According to GGA-PBEsol, Mo3AsP2 [R32, No. 155] (R32 configuration, 67% heteroatomic pairs) has a volume of 14.7 Å³/atom.
According to GGA-PBEsol, ZrNbO4 [R-3m] (+2% uniaxial strain along [0001]) has a volume of 10.5 Å³/atom.
According to r2SCAN meta-GGA, W2HfN3 [P21/m, No. 11] has a volume of 10.6 Å³/atom.
At the r²SCAN+D3(BJ)-ATM level, GaAlAu4Y6 [Cmmm, No. 65] shows a volume of 22.9 Å³/atom.
According to optPBE-vdW, GaCr2C MAX phase (biaxially strained by -2% in the (0001) plane) has a volume of 11.0 Å³/atom.
According to SevenNet-l3i5 (machine-learned potential), Ni3PdZr2HfP4 [Pm, No. 6] has a volume of 15.3 Å³/atom.
According to GFN1-xTB (tight binding), SiC [P3m1] has a volume of 11.5 Å³/atom. When SiC (R3m) is measured, the volume is 10.33 Å³/atom (diffraction).
At the PET-OMat-S (machine-learned potential) level, Al4Fe2IrRh [P4/mmm] shows a volume of 12.7 Å³/atom.
At the r²SCAN+rVV10 level, Cd2SeTe [P4/nmm] shows a volume of 25.4 Å³/atom.
At the PET-MAD-S 1.6 (machine-learned potential) level, Hg3Mg3Se4Te2 [P3m1, No. 156] (1 GPa) shows a volume of 29.5 Å³/atom.
According to HSE06 hybrid DFT, CrCa2P3 [P-1, No. 2] (biaxially strained by -1% in the (001) plane) has a volume of 20.0 Å³/atom.
According to SevenNet-0 (machine-learned potential), Eu2PBr [R-3m, No. 166] ([11-20] axis strained uniaxially by +2%) has a volume of 29.8 Å³/atom. In the lab, unstrained Eu2PBr (R-3m) shows a volume of 30.39 Å³/atom (diffraction).
At the HSE06 hybrid DFT level, Al3Mn3SiGe2 [Fmm2, No. 42] shows a volume of 12.3 Å³/atom.
At the r2SCAN meta-GGA level, RhBa3C3N3 [P63/m, No. 176] (2 GPa) shows a volume of 20.9 Å³/atom.
At the EAM (force field) level, Pd3Co3Fe [Imm2, No. 44] (12 GPa) shows a volume of 12.2 Å³/atom.
At the rVV10 level, skippenite (Bi2Se2Te) [R-3m, No. 166] shows a volume of 31.9 Å³/atom. When it is measured, the volume is 29.43 Å³/atom (diffraction).
According to Stillinger-Weber (force field), Hg7Se5Te2 [R3m] (+1.5% biaxial strain in the (0001) plane) has a volume of 30.1 Å³/atom.
At the HSE06 hybrid DFT level, post-perovskite MgGeO3 [Cmcm] shows a volume of 9.1 Å³/atom. Experiment gives MgGeO3 (C2/c) a volume of 10.88 Å³/atom (293 K, diffraction).
According to DFT-LDA, 6R-TaSe2 [R3m] (at 3 GPa) has a volume of 19.3 Å³/atom. In experiments on TaSe2 (P63/mmc) at ambient pressure, the volume is 21.75 Å³/atom (diffraction).
At the PET-OMat-S (machine-learned potential) level, TiCu2Sr2Se5 [C2/m, No. 12] shows a volume of 23.2 Å³/atom.
At the r2SCAN meta-GGA level, hexagonal ZrO [P-62m] (+1% biaxial strain in the (0001) plane) shows a volume of 13.1 Å³/atom. As measured, unstrained ZrO (Fm-3m) has a volume of 12.33 Å³/atom (diffraction).
According to r²SCAN+rVV10, HfSn3S3Se5 [P3m1, No. 156] (biaxially strained by -1% in the (0001) plane) has a volume of 24.6 Å³/atom.
At the r2SCAN meta-GGA level, triple perovskite Nb2NiBa3O9 ([11-20] axis strained uniaxially by -1.5%) shows a volume of 13.4 Å³/atom.
At the OFR2 level, Ca4SbS2Cl [I4/mmm, No. 139] shows a volume of 25.2 Å³/atom.